Computed values

Crystal	Space group	System	Method	Remark	Result	experimental value
NiCo	#221	-	MEAM (force field)	-	V/N 11.0 A^3/atom	-
Cs₃RbAu₂AsP	#6	in the Cs₃KAu₂AsP lattice	PBEsol	doubtful	average high-frequency dielectric constant 7.493; isotropically averaged refractive index n(λ → ∞) 2.737	-
Ti₃MoC₂N₂	#65	-	AM05	-	N(E) within ~0.2 eV of E_F 0.342 states/eV per atom	-
Ti₂MnFeRu₄	#139	-	PBEsol	-	V/N 13.4 A^3/atom	-
Ca₃Y₂ScPt₆	#5	-	HSE06	-	theoretical band gap E_g 0.00 eV	-
NbPtAl₂	#123	-	PBEsol	-	V/N 15.3 A^3/atom	-
TaWTi₂C₄	#160	-	HSE06	-	V/N 10.3 A^3/atom	-
L12 MnNi3	Pm-3m	+1% uniaxial strain along [110]	LDA	-	net spin moment 1.21 Bohr magnetons per atom	unstrained MnNi3 (Cu3Au type (L1_2), Pm-3m): saturation moment per atom 1.02 μB
Ta₂CN	#156	-	MS1	-	V/N 13.4 A^3/atom	-
TiAl₂	#191	-	HSE06	-	N(E) within ~0.2 eV of E_F 0.587 states/eV per atom; mean magnitude of the group velocity on the Fermi surface 4.204 10⁵ m/s	-
ZrTiHf₂O₈	#21	-	GAM	-	V/N 13.7 A^3/atom	-
InB₄NAs₄	#160	(10-10)-plane biaxial strain: -2.4%	r2SCAN	without LO-TO splitting	highest Γ-point phonon frequency 991 cm-1	-
wurtzite CdSe	P63mc	-	PBEsol	without LO-TO splitting	highest Γ-point phonon frequency 185 cm-1	-
RuRh2Zn	P4/mmm	-	PBEsol	-	V/N 13.3 A^3/atom	-
GaAl₃P₃Sb	#38	-	HSE06	-	theoretical lowest direct band-gap energy E_dir 1.135 eV; m_h* (harmonic average over directions) 0.222 m₀	-
montroydite (HgO)	#62	-	optB88-vdW	-	V/N 16.9 A^3/atom	volume 16.07 Å³/atom (diffraction)
TaV₃Ge₂C₂	#156	-	r2SCAN+SOC	-	ΔH_f -0.55 eV atom⁻¹	-
GeBiSe3	R-3	-	HSE06+D3(BJ)	-	theoretical band gap E_g 0.69 eV	-
ordered Hf₀.₅Zr₀.₅Ag	#99	-	r2SCAN	-	N(E) within ~0.2 eV of E_F 0.529 states/eV per atom; mean magnitude of the group velocity on the Fermi surface 4.725 10⁵ m/s; direction-averaged Drude plasma frequency 4.385 eV; in-plane Drude plasma frequency 4.566 eV; c-axis Drude plasma frequency 3.998 eV; orientationally averaged ρλ figure of merit 13.73 10⁻¹⁶ Ω m²	-
InGa2AlAs2P2	P2	-	HSE12	doubtful: it includes the strain energy of another functional's geometry	mixing energy relative to InGa₂AlP₄ and InGa₂AlAs₄ in the P-42m structure 7.359 meV per atom	-
Cs2SbOCl5	I4mm	-	TM	-	V/N 28.5 A^3/atom	-
AgPb₂Br₅	#15	-	M06-SX	-	theoretical band gap E_g 3.44 eV	-
BaBi₂Al₂O₇	#155	-	AM05	-	theoretical lowest direct band-gap energy E_dir 3.202 eV	-
Ag	#225	uniaxially strained by +0.8% along [111]	PBEsol	-	ab-plane electron-phonon resistivity at 300 K 1.643 μΩ·cm; phonon resistivity ρ_ph parallel to c at T = 300 K 1.673 μΩ·cm; electron-phonon interaction constant lambda 0.125; 300 K electron mean free path 52.37 nm	unstrained Ag (Fm-3m): resistivity 1.59 μΩ cm (DC), resistivity 1.63 μΩ cm (293 K), electron–phonon coupling constant 0.1 (empirical, from tunnelling, Tc and specific heat)
Ti2NbSi2	P4/mbm	+3% uniaxial strain along [110], other dimensions held	HSE06	without LO-TO splitting	highest Γ-point phonon frequency 461 cm-1	-
ordered MgS₀.₂₅Se₀.₇₅	#38	-	TM	-	ΔH_f -1.30 eV atom⁻¹	-
RbCs2P	Fm-3m	-	PBEsol	-	conduction-band effective mass 0.18 m₀	-
ordered In₀.₂₅Al₀.₇₅Te	#186	-	DD-RSH-CAM	-	theoretical lowest direct band-gap energy E_dir 2.114 eV	-
Cd3ZnSe3Te	Cm	+0.75% uniaxial strain along [100]	PBEsol	-	V/N 28.1 A^3/atom	-
LiY₂AuO₂Te₂	#115	uniaxially strained by +0.8% along [100]	SCAN	-	energy difference ΔE with respect to the unstrained lattice 0.453 meV per atom; uniaxial stress σ (positive in tension) 1.028 GPa	-
HfNbPtS₆	#156	-	PBEsol	-	N(E) within ~0.2 eV of E_F 0.275 states/eV per atom	-
α-PtO₂	#186	(0001)-plane biaxial strain: -2%	LDA	-	energy difference ΔE with respect to the unstrained lattice 13.37 meV per atom; average in-plane normal stress (+ tensile, − compressive) -9.708 GPa	-